Computed values

C4 Si1 Ta1 Ti2 (P3m1) / r2SCAN / E_f -0.24 eV/atom
InZr6Al (P4/mmm) / r2SCAN / 300 K lattice-scattering resistivity in the basal plane 42.44 μΩ-cm / phonon resistivity ρ_ph parallel to c at T = 300 K 45.69 μΩ-cm / electron-phonon coupling constant λ 0.436 / electron mean free path at 300 K 4.002 nm
Ag1 Au1 Cu10 (C2/m) / optB86b-vdW / electronic density of states near the Fermi level (within about 0.4 eV) 0.301 states/eV per atom
cubic SrF2, input space group Pnma, No. 62 / r2SCAN (remark: doubtful: a label or description may not fit the structure that was computed) / mean atomic volume 16.2 Å³/atom; vs experiment: volume 15.54 Å³/atom (diffraction)
F6 Fe1 La1 (Fm-3m), biaxially strained by -0.8% in the (110) plane / CAM-B3LYP / largest single-site spin moment (m_max) 4.281 μ_B / strain-induced change in total energy 0.980 meV per atom / mean in-plane stress (negative in compression) -1.020 GPa
hexagonal close-packed Ti, shear strain of +1.8% between the [0001] and [11-20] directions / r2SCAN / electronic density of states near the Fermi level (within about 0.2 eV) 0.941 states/eV per atom / mean Fermi speed 3.063 10⁵ m/s / free-carrier plasma energy averaged over all directions 3.892 eV / ρ × λ (directional average) 12.07 10⁻¹⁶ Ω m² / strain-induced change in total energy 0.953 meV per atom / σ_shear 0.963 GPa; vs experiment: unstrained Ti (P63/mmc): plasma energy 2.52 eV (Drude fit by eye to infrared optical constants)
ordered Mg0.25Zn0.75S (P3m1) / PBEsol (remark: without LO-TO splitting) / highest phonon wavenumber at q = 0 (without LO–TO splitting) 389 cm-1
Cd1 Pb2 S2 Se1 (Cm), biaxially strained by +3% in the (001) plane / r2SCAN / lowest ω_opt(Γ) (< 0 if imaginary) 35.12 cm-1 / average ε_∞ 9.964 / n_∞ (orientational average) 3.157
BaCaMg2Au4Sn2 (C222) / r2SCAN / electronic density of states near the Fermi level (within about 0.4 eV) 0.476 states/eV per atom / highest Γ-point phonon frequency of the simulation cell 234.4 cm-1 / enthalpy of mixing ΔH_mix from the I-4m2 end members BaMgAu2Sn and CaMgAu2Sn 9.037 meV per atom
Pb1 Se4 Sr3 (P4/mmm), biaxially strained by -0.5% in the (001) plane / r2SCAN+rVV10 / mean atomic volume 29.8 Å³/atom
LaIr2Al3 (P6/mmm) / HSE06 / electronic density of states near the Fermi level (within about 0.2 eV) 0.290 states/eV per atom
ordered InP0.5As0.5 (P3m1) / optB86b-vdW / mean atomic volume 27.5 Å³/atom